With r2SCAN+rVV10, we obtain for Sb3AsS6 [P2_1/m] an electrons per atom (filled shells, Sb 5s) of 1.9, a band centre from the valence band top (filled shells, Sb 5s) of -8.53 eV, an electrons per atom (filled shells, Sb 5p) of 2.4, an electrons per atom (filled shells, As 4s) of 1.9, a band centre from the valence band top (filled shells, As 4s) of -10.77 eV and an electrons per atom (filled shells, As 4p) of 2.6.

With r²SCAN, we obtain for cesium tin fluoride (CsSnF3) [Pnma] a bulk modulus of 17 GPa.

With r²SCAN, we obtain for Sr2ZnReO6 [I4/m] a field gradient Vzz (Sr) of -3.31 ×10²¹ V/m², a field gradient's asymmetry (Sr) of 0.48, a quadrupole coupling size (Sr) of 24.4 MHz, a highest NQR line (Sr) of 3.99 MHz, a field gradient Vzz (Zn) of -0.84 ×10²¹ V/m² and a field gradient's asymmetry (Zn) of 0.55.

With r2SCAN+rVV10, we obtain for CoSe [Pmmn] a volume of 19.1 Å³/atom. In the lab, CoSe (P63/mmc) shows a volume of 15.12 Å³/atom (diffraction).

With r²SCAN, we obtain for Sc5Pt4Cu intermetallic [P4/mmm] a unscreened plasma energy of free electrons of 5.79 eV, a least unscreened plasma energy over polarisations of 3.38 eV, a lowest plasmon of 12.35 eV, a plasmonic quality −ε1/ε2 at 633 nm of 1.0, a sunlight absorbed by an opaque piece of 35 % and a daylight through a 10 nm film of 56 %.

Calculations on RbGdTe4 (rubidium gadolinium telluride) [P4/nbm] with r2SCAN+rVV10 yield a hole mass (in the ab plane) of 0.31 m_e and a hole mass (along c) of 41 m_e.

Calculations on La3YRh8 intermetallic [R3m] with r²SCAN yield a formation energy of -0.73 eV/atom.

Calculations on C25H35NO4 [P1] with r2SCAN+rVV10 yield an electrons per atom (filled shells, C 2p) of 2.9, a band centre from the valence band top (filled shells, C 2p) of -4.98 eV, an electrons per atom (filled shells, H 1s) of 0.7, a band centre from the valence band top (filled shells, H 1s) of -5.24 eV, an electrons per atom (filled shells, O 2p) of 4.6 and a band centre from the valence band top (filled shells, O 2p) of -4.20 eV.